- B1 Be1 Li1 O3 (C222): r2SCAN calculated energy band gap 7.5 eV
- Ba1 O3 Tc1 (Pm3̄m): r2SCAN formation energy per atom -2.4 eV/atom
- LiMnFeF6 (R3): r2SCAN+U mean atomic volume 12 Å3/atom
- AgLaOTe (P4/nmm): r2SCAN+rVV10 mean atomic volume 22 Å3/atom
- cherepanovite (RhAs): PBE mean atomic volume 16 Å3/atom; vs observed: volume = 15.09 Å³/atom (diffraction)
- Al1 Li2 Na3 O8 Si2 (Cmce): r2SCAN magnetic moment per atom 0.0 μB/atom
- guyanaite (CrO(OH)) (Pmn2₁): HSE06 mean atomic volume 8 Å3/atom; vs observed: volume = 7.82 Å³/atom (diffraction)
- Na2 O6 S2 (P321): HSE06, on r2SCAN's cells dE_g/dP (HSE06) 95.6 meV per GPa, HSE06 band gap volume deformation potential -2.91 eV
- F4 K1 Ti1 (Immm): r2SCAN+U calculated direct gap E_g^dir 1.99 eV
- Ca1 F5 Np1 (Cc): r2SCAN calculated direct gap E_g^dir 2.09 eV
- Br3 Co1 H3 O1 (P2₁): r2SCAN mean atomic volume 21 Å3/atom
- Al1 Fe1 H6 Na1 (F4̄3m): PBE formation energy per atom -0.1 eV/atom
- Co1 Cs1 O2 (I4̄2d): r2SCAN+rVV10 magnetic moment per atom 0.0 μB/atom
- H9 K3 Mn2 Os1 (R3̄m): r2SCAN with spin-orbit coupling in second variation μ_orb of the most magnetic atom (r2SCAN) 0.028 μ_B
- N1 Ti1 (P6₃/mmc): PBE magnetic moment per atom 0.0 μB/atom
- KB2F7 (P21/c): r2SCAN calculated direct gap E_g^dir 9.16 eV
- chalcopyrite CuAlSe2 (I-42d): r2SCAN+rVV10 formation energy per atom -0.7 eV/atom
- 3R-MoSeS (R3m): HSE06 calculated energy band gap 1.4 eV; vs observed: MoSeS (P3m1): optical gap = 1.68 eV (film, 1 layer, photoluminescence)
- Cs2 I3 Rb1 (I4/mmm): HSE06 calculated direct gap E_g^dir 4.83 eV
- Au1 La1 Si1 (P6̄m2): r2SCAN (remark: the magnetic order is undecided) max. atomic moment 0.05 μ_B, magnetization 0.03 T, modulus of the electron spin polarization P(E_F) 20 %
- olivine Mn₂GeS₄: r2SCAN+rVV10 max. atomic moment 4.32 μ_B, magnetization 0.00 T, ferromagnetic stabilization energy relative to the lowest competing magnetic order -72 meV per magnetic atom; vs observed: ordered moment = 4.7 μB (orthorhombic, for Mn, 4.2 K)
- Li3BiF6 (P-1), gap: HSE06, wavelength: 589, thickness: 500: r2SCAN with independent particles and HSE06's gap high-frequency dielectric constant ε_∞ in the independent-particle approximation 2.64
- Fe1 Li1 S2 (Pna2₁): r2SCAN+rVV10 formation energy per atom -0.9 eV/atom
- Ag1 I1 (P6₃cm): r2SCAN+rVV10 formation energy per atom -0.2 eV/atom; vs observed: Ag1 I1 (phase not stated): formation enthalpy = -61.84 kJ/mol (298 K)